{"formula": "CsKS", "sg": "P42/mmc", "xc": "RS-DDH", "calculated band-gap energy [eV]": 3.56}
{"formula": "RhCu2", "sg": "Fd-3m", "xc": "HSE12s", "calculated band-gap energy [eV]": 0.00}
{"formula": "Mg2SiGeSe6", "sg": "R3", "xc": "HSE06 hybrid DFT", "calculated band-gap energy [eV]": 1.08}
{"formula": "orthorhombic zinc silicon nitride", "sg": "Pna21", "case": "+1.8% shear strain between [001] and [100]", "xc": "GGA-PBEsol", "calculated band-gap energy [eV]": 3.38}
{"formula": "BaMg2As2", "sg": "I4/mmm", "xc": "GGA-PBEsol", "calculated band-gap energy [eV]": 0.38}
{"formula": "γ-InSe", "sg": "R3m", "xc": "M05", "calculated band-gap energy [eV]": 2.01, "measured": "band gap 1.32 eV (rhombohedral, indirect)"}
{"formula": "Sr2ZrTiO6", "sg": "C2/m", "case": "-1.6% biaxial strain in the (001) plane", "xc": "AM05", "calculated band-gap energy [eV]": 2.68}
{"formula": "Zn5Tl2S8", "sg": "I-4m2", "xc": "HISS", "calculated band-gap energy [eV]": 2.14}
{"formula": "MnRhPtZn", "sg": "F-43m", "xc": "GGA-PBEsol", "calculated band-gap energy [eV]": 0.00}
{"formula": "ilmenite-type lithium niobate", "xc": "DFT-LDA", "calculated band-gap energy [eV]": 4.04, "measured": "LiNbO3 (R3c): optical gap 3.78 eV (single crystal, indirect, non-reduced crystal, optical absorption)"}
{"formula": "CsK5Bi2", "sg": "P3m1", "xc": "HSE06 hybrid DFT", "calculated band-gap energy [eV]": 0.41}
{"formula": "MgIrGa", "sg": "I4mm", "case": "+2% biaxial strain in the (001) plane, other dimensions held", "xc": "r2SCAN meta-GGA", "calculated band-gap energy [eV]": 0.00}
{"formula": "Nb2RuAg", "sg": "P4/mmm", "case": "on the lattice of Nb2RuNi", "xc": "r2SCAN meta-GGA", "calculated band-gap energy [eV]": 0.00}
{"formula": "GaScInN3", "sg": "Imm2", "xc": "HSE06 hybrid DFT", "calculated band-gap energy [eV]": 2.37}
{"formula": "ZrCoBi", "sg": "F-43m", "case": "-2% uniaxial strain along [110]", "xc": "HLE17", "calculated band-gap energy [eV]": 0.73}
{"formula": "SrCdSSe", "sg": "R3m", "xc": "LDA (VWN)", "remark": "doubtful: the result may owe much to the strain of another method's geometry", "calculated band-gap energy [eV]": 1.39}
{"formula": "BaY2S2Se2", "sg": "Cccm", "xc": "r²SCAN0", "calculated band-gap energy [eV]": 3.98}
{"formula": "Ga7AlS8", "sg": "P3m1", "case": "-0.5% uniaxial strain along [11-20]", "xc": "HSE06+D3(BJ)", "calculated band-gap energy [eV]": 2.00}
{"formula": "MgLaPt2Al2", "sg": "P-3m1", "xc": "DFT-LDA", "calculated band-gap energy [eV]": 0.00}
{"formula": "Hf4RuCo", "sg": "I422", "xc": "r²SCAN+rVV10", "calculated band-gap energy [eV]": 0.00}
{"formula": "ZnTiN2 (zinc titanium nitride)", "sg": "I-42d", "case": "+4.5% biaxial strain in the (001) plane", "xc": "DFT-LDA", "calculated band-gap energy [eV]": 1.76}
{"formula": "Pb2Zn3S2Se3", "sg": "R3m", "xc": "HSE06 hybrid DFT", "calculated band-gap energy [eV]": 0.93}
{"formula": "rhombohedral BaTiO3", "sg": "R3m", "case": "+2.4% biaxial strain in the (0001) plane", "xc": "r²SCANh", "calculated band-gap energy [eV]": 3.85, "measured": "unstrained BaTiO3 (P4mm): band gap 3.2 eV"}
{"formula": "wurtzite cadmium telluride", "sg": "P63mc", "xc": "HISS+SOC", "calculated band-gap energy [eV]": 1.57, "measured": "CdTe (wurtzite, P63mc): band gap 1.53 eV (nanostructure, micro-photoluminescence)"}